Calculations on Ca12V7WO32 (calcium vanadium tungsten oxide) (P1) with PBE0 yield a theoretical bandgap energy of 3.07 eV.
With r2SCANh, we obtain for Cu7AuIn8S16 (copper gold indium sulfide) (I-4) (spin polarization neglected) a theoretical bandgap energy of 1.00 eV.
Calculations on Ta2S (P4/nmm) with optB86b-vdW yield a theoretical bandgap energy of 0.00 eV.
Calculations on Ba8Ca7La8Bi8ZnO48 (C2/m) with DFT-HSE06 yield a theoretical bandgap energy of 3.62 eV.
With DFT-HSE06, we obtain for ZrTaN3 (zirconium tantalum nitride) (Pnma) a theoretical bandgap energy of 0.47 eV.
Measurements on PrVO4 (I41/amd) find a band gap of 3.06 eV (optical absorption). Calculations on PrVO4 (I41/amd) with DFT-HSE06 (remark: 4f levels left out) yield a theoretical bandgap energy of 4.53 eV.
Calculations on Y36WMo5O72 (yttrium tungsten molybdenum oxide) (P-1) with DFT-HSE06 yield a theoretical bandgap energy of 3.66 eV.
With DFT-HSE06, we obtain for Ca3TiV12O32 (calcium titanium vanadium oxide) (C2/m) a theoretical bandgap energy of 1.65 eV.
With G0W0 with spin-orbit coupling, we obtain for Bi3O2Se3 (I4/mmm) a theoretical bandgap energy of 0.56 eV.
With DFT-HSE06, we obtain for Sc3Ga5O12 (scandium gallium oxide) (P-1) a theoretical bandgap energy of 5.09 eV.
Calculations on Tl3NbSe4 (thallium niobium selenide) (I-43m) with DFT-HSE06 yield a theoretical bandgap energy of 2.61 eV.
Calculations on AsO28Sc8Si7 (Cm) with r2SCAN0 yield a theoretical bandgap energy of 2.98 eV.
Calculations on the Ca-Mg-Zn compound CaMg4Zn2 (Cmmm) with r2SCAN+rVV10 yield a theoretical bandgap energy of 0.00 eV.
In experiments on CuGaS1.5Se0.5 (alloy, I-42d), the optical gap is 2.14 eV (temperature not clearly stated, probably 77 K, absorption). Calculations on Cu2Ga2S3Se (C2) with DFT-HSE06 yield a theoretical bandgap energy of 1.93 eV.
Calculations on B2Gd3N4 (Immm) with DFT-r2SCAN yield a theoretical bandgap energy of 0.00 eV.
With DFT-HSE06, we obtain for AgBi2F12 (silver bismuth fluoride) (P-1) a theoretical bandgap energy of 2.88 eV.
In the lab, AgAlP2Se6 (monoclinic) shows a band gap of 2.42 eV. With DFT-HSE06, we obtain for AgAlP2Se6 (P312) a theoretical bandgap energy of 1.98 eV.
With GW (G0W0 from r2SCAN), we obtain for S2Si (P21/c) a theoretical bandgap energy of 4.87 eV.
Calculations on RbLa2CuSe4 (rubidium lanthanum copper selenide) (Cmcm) with DFT-HSE06 yield a theoretical bandgap energy of 1.92 eV.
With DFT-r2SCAN, we obtain for Ba2Ir2O7 (barium iridium oxide) (Imm2) a theoretical bandgap energy of 0.00 eV.
When NaNbO3 (orthorhombic perovskite, Pbcm) is measured, the band gap is 3.45 eV. Calculations on ilmenite-type NaNbO3 with DFT-HSE06 yield a theoretical bandgap energy of 5.76 eV.
With DD-r2SCANH with spin-orbit coupling, we obtain for Lu3TaO7 (C2221) a theoretical bandgap energy of 5.91 eV.
Calculations on Co4MgO36P12 (P1) with DFT-r2SCAN yield a theoretical bandgap energy of 0.00 eV.
With DFT-HSE06, we obtain for K2HgSnTe4 (potassium mercury tin telluride) (I-42m) a theoretical bandgap energy of 1.11 eV.
With DD-r2SCANH with spin-orbit coupling, we obtain for GeInSe3 (P-31m) a theoretical bandgap energy of 1.61 eV.
Calculations on Cd2HgSTe2 (Cmc21) with G0W0 with spin-orbit coupling yield a theoretical bandgap energy of 1.14 eV.
With DFT-r2SCAN, we obtain for LiNbWO6 (lithium niobium tungsten oxide) (P-421m) a theoretical bandgap energy of 2.87 eV.
With DFT-HSE06, we obtain for TbRhO3 (terbium rhodium oxide) (Pnma) (remark: 4f levels left out) a theoretical bandgap energy of 2.58 eV.
Calculations on BrCrHoO4 (C2/m) with r2SCAN+rVV10 (remark: 4f levels left out) yield a theoretical bandgap energy of 0.57 eV.
With DFT-HSE06, we obtain for Hf11N12 (hafnium nitride) (P-1) a theoretical bandgap energy of 0.00 eV.
Calculations on Bi7V8WO32 (bismuth vanadium tungsten oxide) (P1) with DFT-HSE06 yield a theoretical bandgap energy of 1.72 eV.
Measurements on Sr2GaSbO6 (I4/m) find a band gap of 3.83 eV (B-site ordered tetragonal double perovskite, powder, 300 K, diffuse reflectance). With G0W0 with spin-orbit coupling, we obtain for Sr2GaSbO6 (I4/m) a theoretical bandgap energy of 3.85 eV.